| crystal | space group | case | functional | remark | ω$_{max}$(Γ) [cm⁻¹] | expt. |
|---|---|---|---|---|---|---|
| intermetallic Au$_7$Cu | Fm-3m, No. 225 | - | EAM (force field) | without LO-TO splitting | 139 | - |
| intermetallic ZrAuAl | P6$_3$/mmc, No. 194 | uniaxial ε_[11-20] = +3%, ε$_⊥$ = 0 | PET-OMAD-S (machine-learned potential) | without LO-TO splitting | 310 | - |
| K$_2$PBr$_5$ | C2, No. 5 | - | MACE-MPA-0 (machine-learned potential) | without LO-TO splitting | 327 | - |
| Al$_2$SiTe | I-42d, No. 122 | strained +2.25% in shear between [001] and [100] | HSE06 | without LO-TO splitting | 475 | - |
| manganese zinc germanide MnZnGe | P4/nmm, No. 129 | - | r²SCAN | not the ground state; without LO-TO splitting | 253 | - |
| rutile tin(IV) oxide | P4$_2$/mnm, No. 136 | -2.4% (100) biaxial strain | rigid-ion Morse (force field) | without LO-TO splitting | 879 | unstrained SnO2 (P42/mnm): highest zone-centre phonon = 781 cm⁻¹ (Raman) |
| lithium metatitanate | Cmmm, No. 65 | lattice parameters set to Li$_2$ZrO$_3$ values | HSE06 | without LO-TO splitting | 617 | - |
| MgSiPBi | I2$_1$2$_1$2$_1$, No. 24 | - | HSE06 | without LO-TO splitting | 434 | - |
| BiSb$_3$P$_4$Se$_4$ | P1, No. 1 | - | r2SCAN+D3(BJ) | without LO-TO splitting | 413 | - |
| indium gallium aluminum phosphide In$_2$Ga$_4$AlP$_7$ | Imm2, No. 44 | uniaxial [100] strain of +1% | GGA-PBEsol | without LO-TO splitting | 439 | - |
| scandium(III) phosphate | Cmmm, No. 65 | - | r²SCAN | without LO-TO splitting | 882 | - |
| lithium cadmium iridium hydride LiCdIrH$_6$ | F-43m, No. 216 | - | N12 | without LO-TO splitting | 2126 | - |
| Cd$_4$SeSPo$_2$ | I-4, No. 82 | - | r²SCAN | without LO-TO splitting | 252 | - |
| AlGa$_2$NAs$_2$ | I-4m2, No. 119 | under 5 GPa | SOGGA11 | without LO-TO splitting | 471 | - |
| Ge$_3$Pb$_{11}$ | R3m, No. 160 | - | MACE-MPA-0 (machine-learned potential) | without LO-TO splitting | 158 | - |
| intermetallic TaAlRu$_4$ | F-43m, No. 216 | - | GGA-PBEsol | without LO-TO splitting | 362 | - |
| CuLuOS | Cmme, No. 67 | - | GGA-PBEsol | without LO-TO splitting | 567 | - |
| trigonal lithium metaniobate | - | strained +3.6% in shear between [0001] and [1-100] | r²SCAN | without LO-TO splitting | 890 | unstrained LiNbO3 (R-3): highest zone-centre phonon = 738 cm⁻¹ (powder, Raman scattering) |
| intermetallic Mo$_3$Ni | Pm-3n, No. 223 | lattice parameters set to Ta$_3$Ni values | PET-OMat-S (machine-learned potential) | without LO-TO splitting | 179 | - |
| zirconium(IV) selenide | R3m, No. 160 | - | rVV10 | without LO-TO splitting | 233 | - |
| InGaSe2 | P3m1 | +4.5% shear strain between [11-20] and [0001] | HSE06+D3 | without LO-TO splitting | 272 | - |
| FrKAg2Te2 | P-3m1 | - | HSE06 | without LO-TO splitting | 129 | - |
| TaRb$_2$SCl$_5$ | I4mm, No. 107 | - | PET-MAD-S 1.6+D3(BJ) (machine-learned potential) | without LO-TO splitting | 479 | - |
| intermetallic Sc$_2$HfCu | P4/mmm, No. 123 | - | PET-OMat-S (machine-learned potential) | without LO-TO splitting | 197 | - |